Calculated properties

According to rev-vdW-DF2, spinel LiO$_{4}$Ti$_{2}$ [Fd$\bar{3}$m] has a volume per atom of 10.6 A^3/atom. Experimentally, it has a volume of 10.55 Å³/atom (diffraction).

At the r²SCAN+rVV10 level, α-ThC2 [C2/c] shows a cell parameter a of 6.711 Å, a unit-cell edge length b of 4.243 Å, a c-axis length of 6.725 Å and a β of 103.67 deg. When ThC2 (C2/c) is measured, a = 6.691, b = 4.231, c = 6.744 Å (monoclinic C2/c, powder, on the paper's own axes).

At the r²SCAN+rVV10 level, dioptase (CuSiO$_{3}$·H$_{2}$O) shows a calculated bandgap of 1.85 eV. In the lab, CuSiO3·H2O (R-3) shows a band gap of 3.8 eV (rhombohedral dioptase, hexahydrate, powder, 300 K, UV-VIS reflectance).

At the r²SCAN+rVV10 level, IrGe [Pnma] shows a cell parameter a of 5.566 Å, a unit-cell edge length b of 3.541 Å and a c-axis length of 6.273 Å. As measured, IrGe (Pnma) has a = 5.6, b = 3.494, c = 6.287 Å (295 K, powder X-ray diffraction, on the paper's own axes).

According to DFT-LDA, CdCl2-type Cl$_{2}$Ni has an ε(0) of 8.8.

At the revPBE+D3 level, B11 AuTi [P4/nmm] shows a formation enthalpy of -0.45 eV/atom.

At the vdW-DF3-opt2 level, hexagonal Si$_{3}$Ti$_{5}$ shows a bulk modulus B of 145 GPa. Experiment gives it a bulk modulus of 140 GPa (single crystal, Hill average of elastic constants measured by resonance).

At the vdW-DF3-opt2 level, α-CaF$_{2}$ shows a formation enthalpy of -4.13 eV/atom. Measurements on it find a formation enthalpy of -1215 kJ/mol (298.15 K).

According to optB88-vdW, akermanite Ca$_{2}$MgO$_{7}$Si$_{2}$ has a single-crystal elastic constant C33 of 160 GPa, a single-crystal elastic constant C44 of 28.2 GPa and a single-crystal elastic constant C66 of 60.3 GPa. In experiments on Ca2MgO7Si2 (P-421m), the C33 is 151 GPa (295 K, piezoelectric resonance), the C44 is 30 GPa (295 K, piezoelectric resonance) and the C66 is 54 GPa (295 K, piezoelectric resonance).

According to r²SCAN+D3, zinc blende AsGa has an ε(0) of 13.3. In experiments on it, the static permittivity is 12.5 (zincblende, 300 K).

According to B3LYP, N$_{6}$Sr [Fddd] (remark: of the electrons alone, at long wavelengths) has a refraction index of 1.64 and a birefringence δ of 0.353.

According to optB86b-vdW, full-Heusler Co$_{2}$SnTi has a volume per atom of 13.8 A^3/atom. In experiments on it, the volume is 13.91 Å³/atom (diffraction).

According to DFT (r2SCAN), CaFeO$_{6}$Si$_{2}$ hedenbergite has a bulk modulus B of 118 GPa. As measured, CaFeO6Si2 (C2/c) has a bulk modulus of 120 GPa (hedenbergite).

At the r²SCAN+rVV10 level, monoclinic Ga$_{2}$S$_{3}$ [Cc] (remark: the highest of several in any direction) shows a longitudinal optical phonon frequency at the Γ point of 434 cm⁻¹. In the lab, Ga2S3 (γ, F-43m) shows a zone-centre LO phonon of 10.8 THz (298 K, infrared reflectivity).

At the HSE06, corrected for spin-orbit coupling level, trirutile CoO$_{6}$Ta$_{2}$ shows a formation enthalpy of -2.66 eV/atom.

At the MACE-MPA-0 (a learned potential that was trained on PBE), at its own relaxed structure and not DFT's level, pyrite FeS$_{2}$ [Pa$\bar{3}$] shows a volume per atom of 13.2 A^3/atom. Experimentally, it has a volume of 13.25 Å³/atom (diffraction).